DFT results

The (001) surface of CrSnO4 (space group P21/c) (ending in O over O and CrSn) was studied in DFT (r2SCAN), where its outward displacement of the outermost O atoms relative to the slab centre equals -0.08 Å.
A missing silicon atom (v_Si) in wollastonite (CaSiO₃) (space group #2) (atomic position 2i: 0.23, 0.55, 0.32) was studied in r2SCAN with HSE06 band edges (remark: further charges may be stable), where its PL FWHM (300 K, hole capture, initial charge -2) equals 0.76 eV.
a (101)-oriented Ga₆Fe₆Hf surface (space group #71) (HfFe₂Ga₂ termination above Ga) was studied in DFT (r2SCAN), where its WF equals 4.33 eV.
Within hybrid DFT (HSE06), a statistically disordered mixed crystal of (LaₓY₁₋ₓ)₂BiO₂ (x = 0.75) (space group #139) is found to have a computed band gap Eg of 0.27 eV.
Within r2SCAN with HSE06 band edges, germanium-site aluminum (Al_Ge) in low-temperature Ru₂Ge₃ (position 8d, fractional coordinates 0.17, 0.07, 0.59, growth limit with the lowest E_form for this defect) is found to have an E_form (EF at midgap) of -0.08 eV.
Within r2SCAN with HSE06 band edges, C on P's site in HgP2 (space group Pna21) (site 4a at 0.01 0.73 0.15) is found to have a trap level Et − Ev (-/+) of 0.23 eV and a trap depth Ec − Et (-/+) of 1.69 eV.
Within DFT (r2SCAN), a (110)-oriented RhRu₂LaB₂ surface (space group #65) (half a layer of LaRu termination above B) is found to have a surface energy of 2.22 J/m^2.
Within hybrid DFT (HSE06), silicon-site arsenic (As_Si) in HP2-SiS₂ (atomic position 4e: 0.2, 0.13, 0.66) is found to have a trap level Et − Ev (0/+) of 1.79 eV, a donor ionization energy (0/+) of 2.07 eV, an acceptor ionization energy (-/0) of 2.15 eV and a trap depth Ec − Et (-/0) of 1.71 eV.
Cadmium-site cerium (Ce_Cd) in CdSiAsP (space group #24) (at the allowed chemical potentials that minimize its formation energy) was studied in r2SCAN with HSE06 band edges, where its E_form (EF at midgap) equals 1.99 eV.
The (111) surface of Sc3Zn3O (space group Fd-3m) (ending in 3 Sc over ZnO3) was studied in DFT (r2SCAN), where its WF equals 3.19 eV.
Within DFT (r2SCAN), a (101)-oriented SnCaO₃ surface (space group #74) (Ca termination above 2 O, from the bulk band edges) is found to have an ionization potential (IP) of 5.13 eV. In the lab, SnCaO3 (Pnma) shows an ionisation energy of 8.207 eV (film, 17 nm, in situ UPS).
Within DFT (r2SCAN), a (001)-oriented ordered Hf₀.₅Zr₀.₅O₂ surface (space group #109) (2 O termination above HfZr, from the bulk band edges) is found to have an ionization potential (IP) of 8.26 eV.
Interstitial sulfur (Sᵢ) in CdI2-type HfS₂ was studied in DD-RSH-CAM (remark: further charges may be stable), where its trap level Et − Ev (0/2+) equals 0.28 eV and its trap depth Ec − Et (0/2+) equals 1.83 eV.
Within r2SCAN with HSE06 band edges, a missing titanium atom (v_Ti) in TiO₂(B) (space group #12) (atomic position 4i: 0.19, 0, 0.78) is found to have a ZPL (e⁻ capture at q = -1) of 2.28 eV, a relaxation energy for electron capture in charge state -1 of 1.55 eV, a mean energy of the phonons coupled to electron capture by a center of charge -1 of 67 meV and a classical NMP barrier (e⁻ capture, initial charge state -1) of 0.09 eV.
N migration by the interstitial mechanism in BAs (zinc-blende, charge -1) was studied in DFT (r2SCAN) (remark: this method missed its lab check), where its three-dimensional diffusion barrier equals 1.44 eV.
Sulfur-site phosphorus (P_S) in ordered BeTe₀.₅S₀.₅ (space group #122) was studied in r2SCAN with HSE06 band edges (remark: further charges may be stable), where its acceptor ionization energy (-/0) equals 0.83 eV and its trap depth Ec − Et (-/0) equals 2.16 eV.